DFT results

With DFT (PBEsol), we obtain for tellurium tetrachloride (C2/c, No. 15) a lattice constant a of 17.595 Å, a lattice constant b of 10.727 Å, a lattice constant c of 15.723 Å and a cell angle β of 116.32 degrees.

Calculations on LaCoGe3 (I4mm) with r2SCANh yield a lattice constant a of 4.330 Å and a lattice constant c of 9.795 Å. As measured, LaCoGe3 (I4mm) has a = 4.351, c = 9.872 Å (tetragonal BaNiSn3 type, 300 K, powder X-ray diffraction).